DFT results

Lu2IrAu (#123)
functional: r2SCAN+rVV10
density: 15.53 g/cm³
cohesive energy: 6.11 eV/atom
states at Fermi level: 0.577 per eV per atom

KAlSe2 (#140)
functional: r2SCAN
volume: 26.2 Å³/atom

HfMo2 (#227)
functional: r2SCAN
energy of formation: -0.17 eV/atom
experiment: formation enthalpy -19.2 kJ/mol (powder, high-temperature direct synthesis calorimetry)

TaHS2 (#194), temperature: 300, bands: hse06, carriers: holes, doping: 19
functional: AMSET (r2SCAN's bands fitted to HSE06's, with spin-orbit coupling)
rate at which polar phonons scatter holes in the pure crystal at 300 K: 9.8 per ps
Seebeck coefficient with 10¹⁹ holes per cm³ at 300 K by AMSET: 407 μV/K

cryolite-type Na3YCl6
functional: r2SCAN
electronic permittivity: 2.65
lowest optical vibration: -15 cm⁻¹
highest vibration at Γ, with the longitudinal shift: 313 cm⁻¹

B19 AuCd (#51)
functional: r2SCAN
energy of formation: -0.21 eV/atom
experiment: AuCd (phase not stated): formation enthalpy -9.28 kcal/mol (298.15 K)

Y2PtSe2 (#166)
functional: r2SCAN+rVV10
net moment: 0.00 μB/atom

alpha-GeS
functional: r2SCAN+rVV10, averaged at 300 K
mean hole mass: 1.04 mₑ
experiment: hole mass 1.59 m_e (orthorhombic layered, along b, 77 K, ARPES)

Cs3In4Bi4 (#139)
functional: PBE
density: 6.04 g/cm³
cohesive energy: 2.25 eV/atom
states at Fermi level: 0.28 per eV per atom

CaPt2Zn2 (#139)
functional: r2SCAN
net moment: 0.00 μB/atom

Co2Ir (#62)
functional: PBE
largest atomic moment: 1.55 μB
magnetisation: 1.05 T
size of the spin polarisation at Fermi level: 5 %
lead of parallel spins over the best other order: 49 meV per magnetic atom

WReAl (#107)
functional: r2SCAN
energy of formation: -0.18 eV/atom